TaNbSiC3 (P3m1) / DFT-LDA / mean density of states in a window of roughly ±0.2 eV centred on EF 0.494 states/eV per atom
MnPt2 (Immm), lattice parameters set to VPt2 values / optB86b-vdW / magnetization M 1.13 μ_B/atom
NiAl2 (Fm-3m) / r2SCAN meta-GGA / mean density of states in a window of roughly ±0.2 eV centred on EF 0.417 states/eV per atom / ⟨vF⟩ 9.238 10⁵ m/s / direction-averaged ωp 8.105 eV / orientation-averaged ρλ product 7.261 10⁻¹⁶ Ω m²
TaCu2 (I4/mmm) / PET-OMat-S (machine-learned potential) / lowest zone-center optical phonon frequency (negative if imaginary) 131.6 cm^-1
K2SrNi2S4 (C2/m) / MACE-MPA-0 (machine-learned potential) / compression modulus 15 GPa
Mg2GaSbN4 (Pmn21) / HSE06 hybrid DFT / calculated band gap 2.68 eV
CdZnGa4O8 (R3m) / GGA-PBEsol / elastic tensor component C33 277.7 GPa / elastic tensor component C44 46.89 GPa / Hill-averaged Poisson ratio 0.353 / aggregate compressional wave velocity VP 6.313 km s⁻¹ / polycrystalline transverse sound velocity 3.012 km s⁻¹ / elastic-constant Debye temperature TD 454.3 K
CoRh2Ir (I-4m2) / r2SCAN meta-GGA (remark: without LO-TO splitting) / highest-frequency Γ mode without LO–TO splitting 247 cm^-1
ReMn2Ga (Fm-3m) / HSE06 hybrid DFT (remark: doubtful: the cells may be in different spin or electronic states, so their differences needn't come from the stated change) / average volume per atom 12.1 Å3/atom
Au2ScF5 (Immm), at p = 6 GPa / HSE06 hybrid DFT / average volume per atom 14.0 Å3/atom
HfZrPdZn (P4mm) / GGA-PBEsol (remark: without LO-TO splitting) / highest-frequency Γ mode without LO–TO splitting 183 cm^-1
Ge2SiC (P-4m2), at p = 12 GPa / r2SCAN meta-GGA / lattice parameter a 3.461 angstrom / unit-cell edge length c 5.018 angstrom / ρ 5.119 g cm⁻³ / ⟨dNN⟩ 2.085 angstrom / minimum distance from Si to its nearest neighbors 2.262 angstrom / d_max from Si to its first coordination shell 2.262 angstrom
Sr2IrGaN (P4/mmm) / optB88-vdW / mean density of states in a window of roughly ±0.2 eV centred on EF 0.592 states/eV per atom
Ta2VN3 (P-62c) / GGA-PBEsol / lowest zone-center optical phonon frequency (negative if imaginary) 151.3 cm^-1
AgCuIn2Te4 (I-42m) / N12 / elastic tensor component C44 24.13 GPa / Hill-averaged Poisson ratio 0.321 / aggregate compressional wave velocity VP 3.330 km s⁻¹ / polycrystalline transverse sound velocity 1.710 km s⁻¹ / elastic-constant Debye temperature TD 180.3 K
NiPt3Al8 (Pm-3m) / OFR2 (remark: doubtful) / mean density of states in a window of roughly ±0.4 eV centred on EF 0.360 states/eV per atom
LiZn2AlO4 (I-42m) / HSE06 hybrid DFT / calculated band gap 4.32 eV
W2Nb2CN3 (Amm2), lattice parameters set to Ta2Nb2CN3 values / GGA-PBEsol / calculated band gap 0.00 eV
Sr4PbO5 (I4) / SevenNet-l3i5 (machine-learned potential) / lowest zone-center optical phonon frequency (negative if imaginary) 33.98 cm^-1
PtAl4 (R-3m), lattice parameters set to NiAl4 values / LAK / calculated band gap 0.00 eV
berndtite (stannic sulfide) (P-3m1), at p = 1.5 GPa / r2SCAN+D3(BJ) (remark: doubtful: two programs disagree under rev-vdW-DF2) / κL along the c axis at 300 K 3.942 W m⁻¹ K⁻¹ [measured: SnS2 (P-3m1): thermal conductivity = 3.45 W/(m K) (nanostructure, 16 nm, in the basal plane, 295 K, microfabricated thermoelectric measurement platform)]
AlN (Fm-3m), -2.4% biaxial strain in the (001) plane / MEAM (force field) / average volume per atom 8.3 Å3/atom [measured: unstrained AlN (P63mc): volume = 10.43 Å³/atom (diffraction)]
CsNa2As (R-3m) / r2SCAN meta-GGA / hole effective mass (harmonic mean over directions) 0.341 mₑ
RbKTl2BrCl3 (Pm) / HSE06 hybrid DFT / maximum zone-centre phonon frequency ω_max of the modelled cell 140.4 cm^-1 / mixing enthalpy with respect to P2/m RbKTl2Cl4 and P2/m RbKTl2Br4 1.628 meV per atom